Within DFT-r2SCAN, a (11-20) slab of strontium zinc antimonide SrZn2Sb2 in P-3m1, trigonal (6.7 Å film) is found to have an electron affinity of 3.21 eV.
β-NiH was studied in revPBE, where its mean Fermi velocity equals 3.823 10⁵ m/s.
A sheet of TiPd2Te4Se2 in P3m1 (1 layer) was studied in DFT-PBE (remark: doubtful), where its work function equals 5.29 eV.
Substitutional Cd on the In site (12-fold site) in LaRhIn5 intermetallic in P4/mmm, tetragonal (1 in 20) was studied in DFT-PBEsol, where its density of states within about 0.4 eV of the Fermi level equals 0.351 states/eV per atom.
Within DFT-PBEsol, Si3C2Ge in I-4m2, tetragonal is found to have a lattice constant a of 3.266 Å and a lattice constant c of 14.85 Å.
Within DFT-PBE, a (11-20) slab of tantalum tungsten carbide TaWC in P3m1, trigonal (9.2 Å film) is found to have a work function of 3.97 eV.
Within DFT-PBE, a (110) slab of Pd2Ni3 intermetallic in I4/mmm, tetragonal (5.7 Å film) is found to have a work function of 4.88 eV.
Within MS2, GaBNSb in P3m1, trigonal is found to have a density of states within about 0.2 eV of the Fermi level of 0.115 states/eV per atom.
Within DFT-PBEsol, a (010) slab of In3AuSn intermetallic in Cm, monoclinic (5.2 Å film) is found to have a calculated band gap of 0.00 eV.
A sheet of zirconium molybdenum oxide ZrMo2O8 in P-3m1, trigonal (1 layer) was studied in vdW-DF-cx, where its cleavage energy equals 0.51 J/m².
chalcopyrite MgSnAs2(110) in I-42d, tetragonal (4.3 Å film) was studied in HSE06@PBE, where its electron affinity equals 3.90 eV.
Within DFT-PBEsol, GeSi2C2Sn in Cm is found to have a density of states within about 0.4 eV of the Fermi level of 0.233 states/eV per atom.
A (100) slab of zirconium titanium oxide ZrTiO4 in C2/m, monoclinic (12.1 Å film) was studied in MACE-MPA-0+D3(BJ) (machine-learned potential), where its surface energy equals 0.96 J/m².
A (10-10) slab of Mg2Sc intermetallic in P63/mmc, hexagonal (11.1 Å film) was studied in AM05, where its density of states within about 0.2 eV of the Fermi level equals 1.252 states/eV per atom.
Within PET-OMat-S+D3(BJ) (machine-learned potential), a sheet of tetradymite-type Bi2Te2Se in R-3m, rhombohedral (1 layer) is found to have a cleavage energy of 0.40 J/m².
Al2NP(11-20) in P3m1, trigonal (5.2 Å film) was studied in DFT-PBEsol, where its surface energy equals 0.80 J/m².
In experiments on NaMnSb (P4/nmm), a = 4.447 Å (powder, 24 K, neutron diffraction) and the density is 4.39 g/cm³ (Cu2Sb type, measured density). the sodium manganese antimonide NaMnSb in P4/nmm, tetragonal was studied in DFT-PBEsol (remark: not the ground state), where its lattice constant a equals 4.326 Å, its lattice constant c equals 7.371 Å, its density equals 4.808 g/cm³, its mean distance to the nearest neighbour equals 2.855 Å and its shortest distance between two atoms equals 2.679 Å.
Within rev-vdW-DF2, a sheet of In5GaSe4S2 in Cm, monoclinic (2 layers) is found to have a cleavage energy of 0.27 J/m².
Within DFT-PBE, a (001) slab of ZrNb intermetallic in P21/m, monoclinic (11.3 Å film) (remark: doubtful: it includes the strain energy of another functional's geometry) is found to have a surface energy of 1.63 J/m².
Within DFT-PBEsol, the (10-11) surface of SiSn in R-3m (7.1 Å film, hydrogen-capped) is found to have an electron affinity of 4.17 eV.
Within DFT-r2SCAN, neutral H at an interstitial site in hafnium titanium nitride HfTi4N5 in R-3m, rhombohedral (40-atom cell) is found to have a largest shift of a host atom of 0.155 Å.
B2 TiRu(110) in Pm-3m, cubic (8.7 Å film) was studied in DFT-r2SCAN, where its work function equals 4.66 eV.
Within DFT (LDA), the barium iron oxide BaFeO3 in Pm-3m, cubic is found to have a density of states within about 0.4 eV of the Fermi level of 0.271 states/eV per atom, a spin polarisation near the Fermi level of -20.00 %, a shear modulus (Hill average) of 111.3 GPa, a Young's modulus (Hill average) of 277.3 GPa, an elastic constant C11 of 295.4 GPa and an elastic constant C12 of 124.5 GPa.
Within DFT-PBE, a (101) slab of iridium zinc boride Ir2ZnB2 in I4/mmm, tetragonal (8.7 Å film) is found to have a surface energy of 2.11 J/m².